Computed values

Ag$_3$Sn in #44 by SCAN (remark: doubtful: it includes the strain energy of another functional's geometry) -> heat of formation 0.06 eV per atom [experiment: Ag3Sn (Pmmn): formation enthalpy -18.76 kJ/mol (298.15 K, solid-state EMF at 327-427 K)]
orthorhombic Ti$_3$Sn, 8 GPa by HSE06 -> mean atomic volume 16.7 Å^3/atom